Computed values

Ba$_2$Mn$_4$Pb$_3$Ge (Amm2) by DFT (PBEsol) (remark: not the ground state) -> average distance between Pb and its 4 nearest neighbours 2.744 Å
GeO$_2$ (Ima2), ε_[100] = -2%, uniaxial by DFT (PBEsol) -> lowest zone-centre optic mode frequency (negative when imaginary) 68.89 cm^-1, average high-frequency dielectric constant 2.455, isotropically averaged refractive index n(λ → ∞) 1.567 [observed: unstrained GeO2 (P42/mnm): electronic permittivity = 4.4 (along c); unstrained GeO2 (amorphous): refractive index = 1.6]
CuAuCdGeS$_3$Te (P1), at 4 GPa by DFT (PBEsol) (remark: doubtful: two programs disagree under PBEsol) -> calculated minimum direct band gap 0.498 eV
KCl$_2$ (I4/mmm) by DFT (PBEsol) -> volume per atom 31 Å³/atom
AgAu$_2$AsS$_4$ (I$\bar{4}$2m) by DFT (PBEsol) -> enthalpy of formation 0.0 eV/atom
SrSnS$_3$ (C2/m) by HSE06 hybrid DFT -> density ρ 4.065 g/cc, mean nearest-neighbour (NN) spacing 2.583 Å, cell length a 11.37 Å, cell length b 6.858 Å, cell parameter along the c axis 6.526 Å, β angle of the conventional unit cell 103.8 degrees
Ga$_2$Al$_3$PSb$_4$ (R3m), +4.5% [0001]/[11$\bar{2}$0] shear strain by M06 -> calculated band gap E$_g$ 1.1 eV
LiMgP (P6$_3$mc) by DFT (PBEsol) -> volume per atom 18 Å³/atom
Ni$_2$PtAg$_3$Bi$_6$ (R$\bar{3}$) by AM05 -> DOS near E$_F$ (about ±0.4 eV) 0.407 states/eV per atom
KLi2BP2 (I4/mmm) by DFT (PBEsol) -> enthalpy of formation -0.4 eV/atom
Ag$_2$CdSnSTe$_3$ (Cm) by DFT (PBEsol) -> bulk modulus K 47 GPa
Ga$_2$AlN$_2$P (Imm2), biaxially strained by +1.5% in the (100) plane by MACE-MPA-0 (machine-learned potential) -> volume per atom 14 Å³/atom
Cs$_2$SrMnI$_6$ (Fm$\bar{3}$m) by r2SCAN meta-GGA -> enthalpy of formation -1.7 eV/atom
LaPd$_2$In (R$\bar{3}$m) by r2SCAN meta-GGA -> volume per atom 22 Å³/atom [observed: LaPd2In (P63/mmc): volume = 21.84 Å³/atom (293 K, diffraction)]
V$_3$Cu$_2$ (I4/mmm) by HSE06 hybrid DFT -> volume per atom 13 Å³/atom
GeSi$_6$C (P3m1) by GFN1-xTB (tight binding) (remark: without LO-TO splitting) -> maximum zone-center phonon frequency (no LO-TO splitting) 635 cm^-1
SrAu$_2$Al$_2$ (I4/mmm) by optPBE-vdW -> DOS near E$_F$ (about ±0.2 eV) 0.506 states/eV per atom
MgYPdAg (F$\bar{4}$3m) by DFT (PBEsol) -> bulk modulus K 86 GPa
H$_4$SnNBr$_3$ (R3) by DFT (PBEsol) -> calculated band gap E$_g$ 1.2 eV
RbMgAgTe2 (I-4m2) by DFT (PBEsol) -> G$_{VRH}$ 10.85 GPa, VRH Young's modulus 28.16 GPa, C$_{11}$ 53.47 GPa, C$_{12}$ 8.94 GPa, C$_{13}$ 12.71 GPa
Sc$_2$HfN$_3$ (Immm) by MACE-MPA-0 (machine-learned potential) (remark: without LO-TO splitting) -> maximum zone-center phonon frequency (no LO-TO splitting) 546 cm^-1
ZrTiSnS6 (Cm) by rVV10 -> conduction-band effective mass 0.72 m_0
In$_6$AlAs$_6$Bi (R3m) by PET-MAD-S 1.6 (machine-learned potential) -> bulk modulus K 53 GPa
AuIrSe$_2$ (R$\bar{3}$m) by DFT (PBEsol) -> bulk modulus K 109 GPa
Ti$_2$MoCr (Fm$\bar{3}$m) by DFT (PBEsol) (remark: not the ground state) -> C$_{12}$ 110.3 GPa, C$_{44}$ 35.30 GPa, largest on-site spin moment 1.594 Bohr magnetons, ν$_H$ 0.369, longitudinal wave velocity of the polycrystalline aggregate 5.434 km/s, polycrystalline transverse sound velocity 2.478 km/s
YScO3 (P63/mmc) by r2SCAN meta-GGA -> lowest zone-centre optic mode frequency (negative when imaginary) 91.80 cm^-1, average high-frequency dielectric constant 3.945, isotropically averaged refractive index n(λ → ∞) 1.986, linear birefringence (e-ray index minus o-ray index) 0.012
TaPt (P4/mmm) by r2SCAN meta-GGA -> DOS near E$_F$ (about ±0.2 eV) 0.510 states/eV per atom, mean magnitude of the group velocity on the Fermi surface 6.648 10⁵ m/s
wurtzite CdSe (P6$_3$mc), +1.12% [1$\bar{1}$00]/[0001] shear strain by DFT (PBEsol) -> lowest zone-centre optic mode frequency (negative when imaginary) 32.98 cm^-1, Tr(κ$_L$)/3 at 300 K 7.218 W/m·K, lattice thermal conductivity in the c direction at 300 K 7.615 W/m·K, orientation-averaged phonon thermal conductivity at 300 K for isotopically pure material 7.402 W/m·K [observed: CdSe (hexagonal, P63mc): thermal conductivity = 6.9 W/(m K) (single crystal, along c, undoped); unstrained CdSe (P63mc): thermal conductivity = 0.063 W/(cm K), or 6.3 W/(m K) (300 K)]
BiSBr (P6$_3$mc), at the lattice parameters of BiSeBr by r²SCAN+rVV10 -> calculated band gap E$_g$ 1.9 eV [observed: unstrained BiSBr (SbSI type, Pnma): band gap = 1.88 eV]
chalcopyrite ZnGeAs$_2$ by r2SCAN meta-GGA -> maximum phonon frequency at Γ (simulation cell) 271.7 cm^-1
Cs2AgAuTe2 (P-6m2) by optB88-vdW (remark: without LO-TO splitting) -> maximum zone-center phonon frequency (no LO-TO splitting) 133 cm^-1
Mg$_2$CdZnSe$_4$ (Cm) by r2SCAN meta-GGA (remark: without LO-TO splitting) -> maximum zone-center phonon frequency (no LO-TO splitting) 306 cm^-1